Calculated properties

1. In2PAs (space group Ama2): PBEsol+D3 (remark: doubtful: it includes the strain energy of another functional's geometry) formation enthalpy -0.20 eV atom⁻¹
2. wurtzite gallium nitride: HSE06@PBE calculated smallest valence-to-conduction band gap at the same k-point 3.207 eV; vs experiment: band gap 3.4 eV (bulk)
3. greenockite (cadmium sulfide): PBEsol hole eff. mass (directional harmonic avg.) 0.325 m_0; vs experiment: hole mass 0.8 m_e (density-of-states)
4. Hf2 N6 Nb3 Zr1 (space group P3m1, No. 156): MACE-MPA-0 (machine-learned potential) (remark: without LO-TO splitting) highest phonon wavenumber at q = 0 (without LO–TO splitting) 490 cm⁻¹
5. Cd1 Mg1 S1 Se1 (space group P3m1, No. 156), -2.4% isotropic strain within the (10$\bar{1}$0) plane: PBE wavenumber of the lowest-lying optical phonon at the Brillouin zone centre (negative if imaginary) 55.15 cm⁻¹, direction-averaged optical dielectric constant 5.444, n$_{avg}$ (long-wavelength limit, mean over directions) 2.333
6. Sc2O3 (space group R-3c): LDA calculated smallest valence-to-conduction band gap at the same k-point 4.209 eV; vs experiment: Sc2O3 (Ia-3): optical gap 5.65 eV (polycrystal, Tauc analysis of the UV absorption edge)
7. Mo3 Nb1 Se8 (space group Imm2, No. 44): PBE+D3(BJ) V/N 20.0 Å3/atom
8. Sr2NiTeO6 (space group I4/m), -0.5% uniaxial strain along [001]: r2SCAN (remark: not the ground state) highest spin magnetic moment among all atomic sites 1.669 Bohr magnetons
9. ordered ZnS$_{0.5}$Se$_{0.5}$ (space group P$\bar{4}$m2, No. 115), -0.75% isotropic strain within the (110) plane: PBE wavenumber of the lowest-lying optical phonon at the Brillouin zone centre (negative if imaginary) 78.49 cm⁻¹, direction-averaged optical dielectric constant 6.600, n$_{avg}$ (long-wavelength limit, mean over directions) 2.569
10. Ba1 Hf2 O6 Pb1 (space group Amm2, No. 38): SCAN calculated smallest valence-to-conduction band gap at the same k-point 4.284 eV
11. Cs2 I6 Pd1 (space group I4/mmm, No. 139), +1% isotropic strain within the (001) plane: PBEsol wavenumber of the lowest-lying optical phonon at the Brillouin zone centre (negative if imaginary) 13.89 cm⁻¹
12. N2 Sr2 Zn1 (space group I4/mmm, No. 139): PBE V/N 19.4 Å3/atom; vs experiment: volume 19.24 Å³/atom (diffraction)
13. RuCo (space group R-3m): r2SCAN (remark: not the ground state; doubtful: it includes the strain energy of another functional's geometry) formation enthalpy 0.26 eV atom⁻¹
14. ordered In$_{0.75}$Ga$_{0.25}$N (space group Pm, No. 6), +0.8% [010] uniaxial strain: PBEsol V/N 14.4 Å3/atom
15. Al1 As2 Ga2 P1 (space group Imm2, No. 44), +2.4% [001] uniaxial strain: GFN1-xTB (tight binding) V/N 22.9 Å3/atom
16. Ta1 W1 (space group Cmmm, No. 65), [100] axis strained by +3%, remaining dimensions unchanged: PET-OMAD-S (machine-learned potential) (remark: without LO-TO splitting) highest phonon wavenumber at q = 0 (without LO–TO splitting) 183 cm⁻¹
17. S2 Se2 V1 W1 (space group P3m1, No. 156), -2% isotropic strain within the (0001) plane: PBE+D3(BJ) total magnetic moment per atom 0.13 μ_B/atom
18. Co2 Pd2 Ru1 Si10 (space group I4mm, No. 107), under 12 GPa pressure: PBE average DOS within approximately ±0.4 eV of the Fermi level 0.272 states/eV per atom
19. sodium bismuth sulfide (NaBiS$_{2}$) (space group I4$_{1}$/amd, No. 141): PBEsol unit cell dimension a 5.622 Å, cell parameter along the c axis 11.61 Å, ρ 5.360 g/cm^3, avg. NN distance r$_{NN}$ 2.799 Å
20. GaSb (space group Pa-3): rev-vdW-DF2 average DOS within approximately ±0.4 eV of the Fermi level 0.201 states/eV per atom, relative energy vs. the P4/nmm polymorph -181.1 meV atom⁻¹
21. Bi4 Cl3 P3 (space group C2/m, No. 12), -0.75% isotropic strain within the (001) plane: PBE+D3(BJ) unit cell dimension a 19.19 Å, b-axis lattice constant 3.538 Å, cell parameter along the c axis 7.381 Å, ρ 6.918 g/cm^3, avg. NN distance r$_{NN}$ 2.751 Å, minimum distance from P to its nearest neighbors 2.307 Å
22. ordered Hg$_{0.25}$Zn$_{0.75}$Se (space group P3m1, No. 156), with the lattice vectors of HgZn$_{3}$S$_{4}$: r2SCAN calculated band gap 1.10 eV
23. VPt3 (space group Pm-3m), -1% biaxial strain in the (111) plane: r2SCAN total magnetic moment per atom 0.34 μ_B/atom; vs experiment: unstrained VPt3 (Pm-3m): saturation moment per atom 0.025 μB (4.2 K, high-field magnetization to 150 kOe)
24. EuGe2-type CaSi2 (space group P-3m1): PBEsol V/N 20.8 Å3/atom; vs experiment: volume 22.25 Å³/atom (diffraction)
25. K1 Ni1 O8 W2 (space group P$\bar{3}$m1, No. 164): r2SCAN highest spin magnetic moment among all atomic sites 1.990 Bohr magnetons
26. C1 Pb3 Si2 (space group I$\bar{4}$m2, No. 119): LDA average DOS within approximately ±0.2 eV of the Fermi level 0.228 states/eV per atom, VRH shear modulus G 26.62 GPa, Young's modulus (Voigt–Reuss–Hill average) 69.70 GPa, C11 94.98 GPa, C12 40.50 GPa, C13 47.58 GPa
27. Ge4 Ni2 Pd1 Pt1 (space group Pm, No. 6), -2% isotropic strain within the (001) plane: PBEsol E(ε) − E(0) 8.906 meV atom⁻¹, half-trace of the in-plane stress tensor (compression negative) -4.808 GPa
28. Cd1 Mg2 O4 Zn1 (space group P3m1, No. 156), P3m1 configuration, 10% heteroatomic pairs: MACE-MPA-0 (machine-learned potential) energy relative to the P3m1 ordering with 40% unlike pairs 6.721 meV atom⁻¹
29. ordered W$_{0.5}$Mo$_{0.5}$S$_{2}$ (space group P$\bar{6}$m2, No. 187), +1% isotropic strain within the (0001) plane: PBE hole eff. mass (directional harmonic avg.) 0.642 m_0
30. ordered InP$_{0.25}$As$_{0.75}$ (space group Pmm2, No. 25), +3.6% isotropic strain within the (001) plane: LDA (remark: doubtful) E(ε) − E(0) 15.01 meV atom⁻¹
31. HfSnS2Se2 (space group P3m1), +3% biaxial strain in the (0001) plane, other dimensions held: PBE+D3(BJ) avg. NN distance r$_{NN}$ 2.640 Å, minimum distance from S to its nearest neighbors 2.571 Å, distance from S to its farthest first-shell neighbor 2.633 Å
32. IrNiGe2 (space group Pmn21), +3% biaxial strain in the (001) plane, other dimensions held: PBE (remark: doubtful) average DOS within approximately ±0.2 eV of the Fermi level 0.247 states/eV per atom